Computed values

GeSe₄Sn₂Zn (Pm, monoclinic) was studied in rVV10, where its bulk modulus B equals 24 GPa. CuZnAlSe3 (Cm) was studied in SevenNet-l3i5 (machine-learned potential), where its bulk modulus B equals 61 GPa. Within PBEsol, Mo₃V (Fm3̄m, cubic) (at 5 gigapascals) is found to have a bulk modulus B of 283 GPa. BeFeSi (I4mm) was studied in PBEsol, where its bulk modulus B equals 213 GPa. Within MACE-MPA-0 (machine-learned potential), Sr3LaSe4 (Cmmm) is found to have a bulk modulus B of 46 GPa. Within LDA, As₂Pb₂Po₂S₃ (P3̄m1, trigonal) is found to have a bulk modulus B of 49 GPa. Within PET-OMat-S (machine-learned potential), AlHfN₄Ti₂ (P2/m, monoclinic) is found to have a bulk modulus B of 250 GPa. ordered GaTe₀.₆₂₅Se₀.₃₇₅ (Pm, monoclinic) (ordered Pm structure with 36% unlike-atom pairs) was studied in PET-OMat-S+D3(BJ) (machine-learned potential), where its bulk modulus B equals 27 GPa. As₆Ba₃HfZr₂ (C2/m, monoclinic) (using the Ba₃HfZr₂P₆ cell parameters) was studied in PBEsol, where its bulk modulus B equals 95 GPa. Fe6Co2MnNi (I4mm) (I4mm order with 71% unlike pairs) was studied in PET-OMat-S (machine-learned potential), where its bulk modulus B equals 173 GPa. Cd₂Hg₂SeTe₃ (P3m1, trigonal) was studied in r2SCAN, where its bulk modulus B equals 42 GPa. Within r2SCAN, Cu₁₄MnSn (P4/mmm, tetragonal) is found to have a bulk modulus B of 146 GPa. CsRhS2 (R3m) was studied in HSE06, where its bulk modulus B equals 70 GPa. CW (P6₃/mmc, hexagonal) was studied in LDA, where its bulk modulus B equals 421 GPa. Experiment gives CW (P-6m2) a bulk modulus of 397 GPa (powder, synchrotron XRD in a diamond anvil cell). ordered Ba₀.₅Sr₀.₅Ge₂ (P2/m, monoclinic) was studied in SevenNet-0 (machine-learned potential), where its bulk modulus B equals 41 GPa. Within PET-OMat-S (machine-learned potential), GeIrSi (Pnma, orthorhombic) is found to have a bulk modulus B of 152 GPa. Mg₃SeTe₂ (I4̄m2, tetragonal) was studied in PET-MAD-S 1.6 (machine-learned potential), where its bulk modulus B equals 39 GPa. Cr₃Mo₂W₆ (C2/m, monoclinic) was studied in PBEsol, where its bulk modulus B equals 296 GPa. Within PET-OMat-S (machine-learned potential), B₂CEr (Pmma, orthorhombic) is found to have a bulk modulus B of 165 GPa. Within PBEsol, AlInPt₂Ta₂ (P4̄m2, tetragonal) is found to have a bulk modulus B of 184 GPa. Within MACE-MPA-0 (machine-learned potential), HgIn4P4Te (R3m) is found to have a bulk modulus B of 59 GPa. Within PBEsol, Al₂C₂Ta (C2/c, monoclinic) is found to have a bulk modulus B of 179 GPa. Within HSE06, B₂CoIrSc (I4̄m2, tetragonal) is found to have a bulk modulus B of 197 GPa. Within SevenNet-0 (machine-learned potential), Co₂PtV (P4/mmm, tetragonal) is found to have a bulk modulus B of 236 GPa. Within PBEsol, AlCoIrNi (Pmmm, orthorhombic) is found to have a bulk modulus B of 216 GPa. Within rVV10, C₂H₆Cl₂STe (P2₁, monoclinic) is found to have a bulk modulus B of 13 GPa. Hf₃PtSb₂Zr₃ (P6̄2m, hexagonal) was studied in PET-OMat-S (machine-learned potential), where its bulk modulus B equals 119 GPa. Within MACE-MPA-0 (machine-learned potential), Ag₄OSSn₂Te₆Zn₂ (Cm, monoclinic) is found to have a bulk modulus B of 39 GPa. CrCs₂F₆Rb (Fm3̄m, cubic) was studied in MACE-MPA-0 (machine-learned potential), where its bulk modulus B equals 31 GPa. Within LDA, B₄Fe₃Mn (Pmm2, orthorhombic) is found to have a bulk modulus B of 322 GPa. Pd₂Si₂TiZr (R3m, rhombohedral) was studied in PBEsol, where its bulk modulus B equals 156 GPa. Cd₅Se₃Te₃Zn (P3m1, trigonal) was studied in Stillinger-Weber (force field), where its bulk modulus B equals 49 GPa.